- TiNbO4 (I-4m2), (100) surface, 3.9 Å film: HSE03 theoretical energy gap 0.0 eV
- Al5GaN4AsP (P3): DFT (PBEsol) empirical Vickers hardness estimate 10.71 GPa, longitudinal sound speed in the polycrystalline material 7.850 km s⁻¹, polycrystalline shear wave velocity 4.377 km s⁻¹, Debye temperature (elastic) 606.3 K
- As1 Ca1 Fe2 P1 (I4mm, no. 107), neutral phosphorus vacancy, pure-element reservoirs, 25-atom supercell: DFT (PBEsol) ΔEf 4.6 eV
- K1 Li1 Nb1 O6 Ta1 (R3, no. 146), potassium-site barium, 1 out of 4: r2SCAN meta-GGA (remark: doubtful) ΔE_sub -1.6 eV
- C3 Nb1 V2 (P-3m1, no. 164): WC density of states within about 0.4 eV of the Fermi energy 0.525 states/eV per atom
- Mo1 Re1 Se4 (C2/m, no. 12): PBE+D3(BJ) heat of formation -0.4 eV per atom
- Br1 In2 P1 (Pmn21, no. 31): PBEsol+D3(BJ) cell volume per atom 25 Å^3/atom
- rhombohedral LaOF (R-3m, no. 166), (0001) facet, slab thickness = 20.1 Å: PW91 (remark: doubtful: it includes the strain energy of another functional's geometry) surface formation energy 0.8 J/m2
- F1 Li1, slab model of the (001) surface, ~10 Å thick: MS2 electron affinity χ 0.6 eV
- Fe1 Mn1 Te2 (P-3m1, no. 164), (11-20) facet, slab thickness = 8.3 Å: DFT (PBE) (remark: doubtful) magnetic moment per atom 1.5 μB/atom
- Ge1 S1 Se1 Sn1 (Pmc21, no. 26), 2D sheet, 1L: DFT-LDA heat of formation -0.2 eV per atom
- Cd1 S1 (P63/mmc, no. 194), (11-20) facet, slab thickness = 3.8 Å: r²SCAN+D3(BJ) E_vac − E_VBM 6.6 eV; vs measured: Cd1 S1 (P63mc): ionisation energy 7.26 eV (photoemission)